{"formula": "Ga2AlAs2Sb", "sg": "I-4m2", "case": "+0.5% biaxial strain in the (001) plane", "xc": "PET-MAD-S 1.6 (machine-learned potential)", "strain energy [meV/atom]": 0.382, "mean in-plane stress (negative in compression) [GPa]": 0.492}
{"formula": "W2MoN3", "sg": "R3", "case": "+1.6% equibiaxial strain in (0001)", "xc": "PBEsol", "out-of-plane strain normal to (0001) [%]": -1.245}
{"formula": "RuPtNi2", "sg": "R-3m", "xc": "PBEsol", "density [g/cm^3]": 13.75, "average nearest-neighbor distance ⟨dNN⟩ [Å]": 2.545, "a-axis lattice constant [Å]": 2.635, "length of lattice vector c [Å]": 24.91, "average of the 12 shortest interatomic distances from the Ru site [Å]": 2.576}
{"formula": "CaNi4O8", "sg": "R-3m", "case": "-1.2% biaxial strain in the (0001) plane", "xc": "PBE", "net magnetization [μB/atom]": 0.1}
{"formula": "Ga4PBi2Sb", "sg": "I-42m", "xc": "PBE+D3", "average volume per atom [Å³/atom]": 28}
{"formula": "MgHgZnTe3", "sg": "P3m1", "case": "(0001)-plane biaxial strain: -4.5%, cell clamped out of plane", "xc": "LDA", "strain energy [meV/atom]": 45.41, "mean in-plane stress (negative in compression) [GPa]": -5.657}
{"formula": "NbWS4", "sg": "P-6m2", "xc": "PBE", "electronic DOS in a window of about ±0.2 eV centered on the Fermi energy [states/eV per atom]": 0.446}
{"formula": "Mn2Sb2Ga2O9", "sg": "Pbam", "xc": "r2SCAN", "highest spin moment of any atom [μ_B]": 3.700}
{"formula": "Ta3Si5", "sg": "Pmmm", "case": "lattice fixed to that of Ta3Ge5", "xc": "PBEsol", "electronic DOS in a window of about ±0.2 eV centered on the Fermi energy [states/eV per atom]": 0.440}
{"formula": "rock-salt ScN", "sg": "Fm-3m", "experiment": "volume = 10.94 Å³/atom (diffraction)", "xc": "LDA", "average volume per atom [Å³/atom]": 11}
{"formula": "beta-cristobalite-type GeO2", "sg": "I-42d", "experiment": "GeO2 (P42/mnm): static permittivity = 14.5 (single crystal, in the basal plane, infrared reflectance)", "xc": "r²SCAN+D3(BJ)-ATM", "static εr": 5}
{"formula": "bcc Fe", "case": "+1.5% equibiaxial strain in (001)", "experiment": "unstrained Fe (Im-3m): ordered moment = 2.2 μB (for Fe, polarized neutron diffraction)", "xc": "PBEsol", "electronic DOS in a window of about ±0.2 eV centered on the Fermi energy [states/eV per atom]": 0.976, "average electron speed at the Fermi level [10⁵ m/s]": 3.890, "spin polarization near EF [%]": 46.57, "highest spin moment of any atom [μ_B]": 2.226}
{"formula": "MnCoF4", "sg": "Cmm2", "case": "[010] axis strained by +1.6%, remaining dimensions unchanged", "xc": "PBE", "average nearest-neighbor distance ⟨dNN⟩ [Å]": 2.070, "shortest center-to-vertex distance in the Mn coordination polyhedron [Å]": 2.120, "largest Mn–ligand distance in the first coordination shell [Å]": 2.155}
{"formula": "GaAl3O6", "sg": "Cm", "xc": "PBEsol", "harmonic average of the effective mass of holes over crystal directions [mₑ]": 3.464}
{"formula": "HfZrCl8", "sg": "P2", "case": "+0.5% biaxial strain in the (001) plane", "xc": "PBE0@PBE", "calculated bandgap energy [eV]": 6.0}
{"formula": "Au2Ge", "sg": "P63/mmc", "xc": "PBEsol", "average volume per atom [Å³/atom]": 18}
{"formula": "CoCu2Sn", "sg": "P4mm", "xc": "PBEsol", "density [g/cm^3]": 9.412, "average nearest-neighbor distance ⟨dNN⟩ [Å]": 2.519, "a-axis lattice constant [Å]": 3.141, "length of lattice vector c [Å]": 5.451, "average of the 14 shortest interatomic distances from the Sn site [Å]": 2.812}
{"formula": "TaVO5", "sg": "P21/m", "case": "(001)-plane biaxial strain: +2.4%, cell clamped out of plane", "xc": "PBEsol", "remark": "doubtful", "strain energy [meV/atom]": 13.13}
{"formula": "BaSr2Ti3O9", "sg": "P4/mmm", "xc": "PBEsol", "electron effective mass [mₑ]": 0.55}
{"formula": "FeSi-type CoSi", "case": "(001)-plane biaxial strain: +3.6%, cell clamped out of plane", "xc": "PBEsol", "strain energy [meV/atom]": 42.29, "mean in-plane stress (negative in compression) [GPa]": 16.26}
{"formula": "Ge5Si3C2", "sg": "R3m", "case": "+3% equibiaxial strain in (0001)", "xc": "MACE-MPA-0 (machine-learned potential)", "strain energy [meV/atom]": 15.30, "mean in-plane stress (negative in compression) [GPa]": 4.481}
{"formula": "AlH3", "sg": "R-3c", "case": "-1.6% biaxial strain in the (0001) plane", "xc": "PBEsol", "harmonic average of the effective mass of holes over crystal directions [mₑ]": 1.441, "strain energy [meV/atom]": 1.413, "mean in-plane stress (negative in compression) [GPa]": -1.325}
{"formula": "TaMo", "sg": "Cmmm", "case": "[100]–[010] shear strain: +2.4%", "xc": "PBE", "remark": "without LO-TO splitting", "highest optical phonon frequency at Γ [cm^-1]": 214}
{"formula": "NbP", "sg": "P-6m2", "case": "+1.5% biaxial strain in the (0001) plane", "xc": "PBEsol", "lowest Γ-point phonon frequency excluding acoustic modes (imaginary reported as negative) [cm^-1]": 339.1}
{"formula": "WTeO6", "sg": "P21", "xc": "r2SCAN", "heat of formation [eV per atom]": -1.6}
{"formula": "LiAlS2", "sg": "P3m1", "xc": "PET-OMat-S (machine-learned potential)", "lowest Γ-point phonon frequency excluding acoustic modes (imaginary reported as negative) [cm^-1]": 92.49}
{"formula": "WMoSe4", "case": "sheet, +1% biaxial strain in its plane", "xc": "PW91", "electron effective mass [mₑ]": 0.42}
{"formula": "ScTeCl", "case": "two-dimensional (2D) nanosheet, εyy = +3.6%, other strain components zero, y in-plane and ⊥ shortest lattice vector", "xc": "LDA", "strain energy [meV/atom]": 1.197, "uniaxial stress as force per unit width (positive for tension) [N/m]": 0.267}
{"formula": "La2CoSnO6", "sg": "P4/mmm", "case": "at a pressure of 6 GPa", "xc": "vdW-DF-C09", "remark": "doubtful", "net magnetization [μB/atom]": 0.1}
{"formula": "In2Ga5As7", "sg": "R3m", "case": "(0001)-plane biaxial strain: +2%, cell clamped out of plane", "xc": "LDA", "strain energy [meV/atom]": 9.276, "mean in-plane stress (negative in compression) [GPa]": 2.978}
{"formula": "Ir2Au2Ga3Al3", "sg": "Pm", "case": "-0.8% uniaxial strain along [001]", "xc": "LDA", "electronic DOS in a window of about ±0.2 eV centered on the Fermi energy [states/eV per atom]": 0.212, "strain energy [meV/atom]": 0.552, "uniaxial normal stress (compression negative) [GPa]": -1.370}
{"formula": "ZrTiO4", "sg": "Pmmn", "experiment": "ZrTiO4 (alloy, Pbcn): band gap = 3.65 eV (diffuse reflectance at room temperature)", "xc": "PBEsol0", "calculated Eg (direct) [eV]": 4.502}